Calculated properties

orthorhombic RuPt3 [#47] | r²SCAN | λ: 0.518 | mean free path l_e of conduction electrons at room temperature: 4.740 nm
orthorhombic WNi2 [#71] | r²SCAN | λ: 0.335 | mean free path l_e of conduction electrons at room temperature: 6.578 nm
TiIn [P21/m] | GGA-PBEsol (remark: doubtful: it relaxed to a cell whose proportions differ from the given one's by over 8%) | λ: 0.358 | mean free path l_e of conduction electrons at room temperature: 3.813 nm
orthorhombic TiAl3 [#47], at the lattice parameters of NiAl3 | GGA-PBEsol | λ: 0.332 | mean free path l_e of conduction electrons at room temperature: 8.535 nm
cubic Y2CuAu [#225] | GGA-PBEsol | λ: 0.446 | mean free path l_e of conduction electrons at room temperature: 5.511 nm
Nb3Sb [Pm-3n], +2.4% biaxial strain in the (110) plane | r²SCAN | λ: 0.366 | mean free path l_e of conduction electrons at room temperature: 4.667 nm [lab value: unstrained Nb3Sb (Pm-3n): electron–phonon coupling constant 0.3 (polycrystal, by McMillan's formula, McMillan equation)]
orthorhombic AgPdO2 [#47] | GGA-PBEsol | λ: 0.320 | mean free path l_e of conduction electrons at room temperature: 5.855 nm
C15b ZrCu5 | GGA-PBEsol | λ: 0.480 | mean free path l_e of conduction electrons at room temperature: 3.358 nm
monoclinic Ti4Mo [#12] | GGA-PBEsol (remark: doubtful) | λ: 1.016 | mean free path l_e of conduction electrons at room temperature: 1.383 nm
beta-Sn, uniaxial strain ∥ [110]: +3%, transverse dimensions constant | GGA-PBEsol | λ: 0.865 | mean free path l_e of conduction electrons at room temperature: 7.835 nm [lab value: unstrained Sn (I41/amd): electron–phonon coupling constant 0.6 (by McMillan's formula)]
Heusler LiIrGa2 | r²SCAN | λ: 0.893 | mean free path l_e of conduction electrons at room temperature: 5.160 nm [lab value: electron–phonon coupling constant 0.57 (polycrystal, by McMillan's formula, inverted McMillan formula from Tc and the Debye temperature)]
orthorhombic Ti2CSi [#44] | GGA-PBEsol (remark: doubtful: the cells may differ in a second way, such as a distortion that only some of them made, so their differences needn't come from the stated change) | λ: 0.823 | mean free path l_e of conduction electrons at room temperature: 2.052 nm
orthorhombic NbTiC2 [#59], at the lattice parameters of ZrTiC2 | GGA-PBEsol | λ: 0.687 | mean free path l_e of conduction electrons at room temperature: 4.003 nm
ZrHfAlC [P-3m1], on the lattice of ZrNbAlC | GGA-PBEsol (remark: doubtful) | λ: 0.223
TiWGe2Si2 [C2] | r²SCAN | λ: 0.375 | mean free path l_e of conduction electrons at room temperature: 5.902 nm
cubic RuAuZn2 [#225], at the lattice parameters of RuCuZn2 | r²SCAN | λ: 0.083 | mean free path l_e of conduction electrons at room temperature: 35.35 nm
monoclinic La2ScZrP4 [#10], at the lattice parameters of Y2ScZrP4 | GGA-PBEsol | λ: 0.207 | mean free path l_e of conduction electrons at room temperature: 13.89 nm
orthorhombic Mg2GaGe [#38] | r²SCAN | λ: 0.242 | mean free path l_e of conduction electrons at room temperature: 20.66 nm
TiCu2Ga [Fm-3m] | r²SCAN | λ: 0.322 | mean free path l_e of conduction electrons at room temperature: 6.496 nm
LuZnAl [Imma], on the lattice of LaZnAl | GGA-PBEsol | λ: 0.543 | mean free path l_e of conduction electrons at room temperature: 4.583 nm
WMo [C2/m] | GGA-PBEsol | λ: 0.335 | mean free path l_e of conduction electrons at room temperature: 14.86 nm
CaPd7 [Fm-3m] | r²SCAN | λ: 0.281 | mean free path l_e of conduction electrons at room temperature: 7.578 nm
orthorhombic Ca2Rh3Co2B4 [#69] | r²SCAN | λ: 0.459 | mean free path l_e of conduction electrons at room temperature: 6.475 nm
orthorhombic W3V [#63], at the lattice parameters of Nb3V | GGA-PBEsol | λ: 0.198 | mean free path l_e of conduction electrons at room temperature: 18.52 nm